First-principles data

With GGA-PBEsol, we obtain for tetragonal Cd<sub>4</sub>HgSTe<sub>4</sub> (space group I-4, tetragonal) a volume per atom of 32 Å3/atom.
Experimentally, NdTe2 (P4/nmm) has a volume of 29.30 Å³/atom (diffraction). With GGA-PBEsol, we obtain for tetragonal neodymium ditelluride (space group P4/nmm, tetragonal) a volume per atom of 29 Å3/atom.
Calculations on Ag2B2TeSe3 (space group P1) with GGA-PBEsol yield a volume per atom of 20 Å3/atom.
Calculations on CuAgZnSiS4 (space group Pc) with GGA-PBEsol yield a volume per atom of 19 Å3/atom.